Simulation summary

triclinic C$_9$H$_9$N$_3$O$_6$RbS$_2$V (P$\bar{1}$) by r2SCAN+rVV10 -> bulk modulus B 17 GPa
cubic Ag$_6$Ca$_{12}$Sr (Im$\bar{3}$) by r2SCAN meta-GGA -> average imaginary part of the interband relative permittivity (800–2500 nm) 34
NiAl6Ge2 (P-62m) by r2SCAN meta-GGA -> Im ε$_{inter}$ at ħω = 3 eV 29, Im ε$_{inter}$ at ħω = 5 eV 5.7
monoclinic BaN$_3$W (C2/m) by r2SCAN meta-GGA -> bulk modulus B 114 GPa
trigonal Cu$_3$MgSc$_2$ (P$\bar{3}$m1) by r2SCAN meta-GGA -> formation enthalpy -0.2 eV/atom
hexagonal ClInK$_6$Te$_4$ (P6$_3$mc) by HSE06 hybrid DFT -> calculated E$_g$ (direct) 2.90 eV, calculated E$_{gap}$ with SO coupling 2.70 eV, calculated minimum direct band gap with spin-orbit coupling 2.70 eV
HfZrCu (P4/mmm) by r2SCAN meta-GGA -> Hf 5d orbital occupancy per atom 3.1, barycentre of the filled part of the Hf 5d band referenced to the Fermi energy -1.85 eV, Zr 4d orbital occupancy per atom 3.2, barycentre of the filled part of the Zr 4d band referenced to the Fermi energy -1.74 eV, Cu 3d orbital occupancy per atom 9.7, barycentre of the filled part of the Cu 3d band referenced to the Fermi energy -3.52 eV
tetragonal LaMnOSb (P4/nmm) by r2SCAN meta-GGA -> largest spin magnetic moment in an atom-centered sphere 4.07 Bohr magnetons; vs expt.: ordered moment = 3.45 μB (for Mn, at about 2 K, by neutron diffraction, on a powder)